Computed values

r²SCAN run on monoclinic AgCaAsS4 (C2, monoclinic) finished: electron effective mass m* = 1.31 m0
rVV10 run on trigonal ReMoNb2Te8 (P3m1, trigonal) finished: D(E) averaged from about 0.4 eV below to about 0.4 eV above EF = 0.622 states/eV per atom, highest spin moment of any atom = 0.292 μ_B
r²SCAN run on Hf4TeSe3 (Cc), Cc order with 38% unlike pairs finished: crystal density = 11.03 g/cc, mean nearest-neighbor separation = 2.713 Å, a = 10.21 Å, b-axis lattice constant = 10.21 Å, lattice parameter c = 6.736 Å, angle between the a and c axes of the conventional cell = 112.2 °
GGA-PBEsol run on Am2O2BrCl (P4mm) finished: highest spin moment of any atom = 6.024 μ_B
AM05 run on cubic Al4Ni4Ru3FeMn4 (P-43m, cubic), keeping the Mn4FeRu3Ni4Ga4 lattice finished: D(E) averaged from about 0.4 eV below to about 0.4 eV above EF = 0.757 states/eV per atom, spin polarization near the Fermi level = 52.30 %, highest spin moment of any atom = 3.005 μ_B
GGA-PBEsol run on hexagonal FeTa6Sb2 (P-62m, hexagonal) finished: average volume per atom = 17.6 Å3/atom
mBEEF run on tetragonal TaFeSr2O6 (P4/mmm, tetragonal) finished: theoretical electronic band gap = 0.00 eV; vs experiment: TaFeSr2O6 (alloy, Pnma): band gap = 2.08 eV (nanostructure, diffuse reflectance)
r²SCAN run on tetragonal Au8Ni (I4/mmm, tetragonal), ε_[100] = -1%, uniaxial finished: D(E) averaged from about 0.2 eV below to about 0.2 eV above EF = 0.364 states/eV per atom, energy difference ΔE with respect to the unstrained lattice = 0.374 meV per atom, σ (uniaxial, tension positive) = -0.588 GPa